First-principles data

[HSE06@PBE] Cs4AgAu3O4 (space group Fmm2): calculated widest band gap in the vicinity of the Fermi level = 2.692 eV, calculated highest occupied to lowest unoccupied eigenvalue gap = 2.692 eV
[GGA-PBEsol] CsRbAgInBr6 (space group F-43m): calculated widest band gap in the vicinity of the Fermi level = 0.272 eV, calculated highest occupied to lowest unoccupied eigenvalue gap = 0.000 eV
[HSE] Mo2SSe2Te (space group P3m1), Br(S), 1/4 substitution: calculated widest band gap in the vicinity of the Fermi level = 0.491 eV, calculated highest occupied to lowest unoccupied eigenvalue gap = 0.000 eV, maximum site-projected spin moment = 0.325 Bohr magnetons
[HSE06@PBE] Cs2S3 (space group Cc), Se substituting for S (4-fold site), 1 in 18: calculated widest band gap in the vicinity of the Fermi level = 2.307 eV, calculated highest occupied to lowest unoccupied eigenvalue gap = 2.307 eV
[r²SCAN+rVV10] SnGe3SSe3 (space group Pm), Ga substituting for Ge (next to 1 S and 2 Se), 1 in 12: calculated widest band gap in the vicinity of the Fermi level = 0.370 eV, calculated highest occupied to lowest unoccupied eigenvalue gap = 0.370 eV
[GGA-PBEsol] Hf3ZrO8 (space group P-4m2), Bi(Hf) (site 1 of 2), with 8.33% bismuth: calculated widest band gap in the vicinity of the Fermi level = 3.100 eV, calculated highest occupied to lowest unoccupied eigenvalue gap = 0.138 eV
[GGA-PBEsol] HfZrSi2O8 (space group I-4m2), Ge(Si) (site 2 of 2), 1/8 substitution: calculated widest band gap in the vicinity of the Fermi level = 4.721 eV, calculated highest occupied to lowest unoccupied eigenvalue gap = 4.721 eV
[mBJ] Mg2ZnSTe2 (space group P3m1), neutral O(i), 24-atom host supercell (remark: doubtful: a reported test of magnetic order or of stability may not show what is said of it): calculated widest band gap in the vicinity of the Fermi level = 2.061 eV, calculated highest occupied to lowest unoccupied eigenvalue gap = 2.061 eV
[r²SCAN] K2Na3Br5 (space group I4/mmm), Sr(K), 1/10 substitution: calculated widest band gap in the vicinity of the Fermi level = 4.639 eV, calculated highest occupied to lowest unoccupied eigenvalue gap = 0.000 eV
[DFT-LDA] Sn3SSe5 (space group P3m1), Cl substituting for S, 1 in 4: calculated widest band gap in the vicinity of the Fermi level = 0.268 eV, calculated highest occupied to lowest unoccupied eigenvalue gap = 0.000 eV; vs experiment: undoped Sn3SSe5 (alloy, P-3m1): optical gap 1.41 eV (300 K, piezoreflectance)
[PBE+D3(BJ)] Al2SeS, Sb(Se) in a sheet, 1/9 substitution: calculated widest band gap in the vicinity of the Fermi level = 1.250 eV, calculated highest occupied to lowest unoccupied eigenvalue gap = 0.000 eV
[HSE06@PBE] Ba2HfZrO6 (space group P4/mmm), Cd(Ba), 1/8 substitution: calculated widest band gap in the vicinity of the Fermi level = 3.941 eV, calculated highest occupied to lowest unoccupied eigenvalue gap = 3.941 eV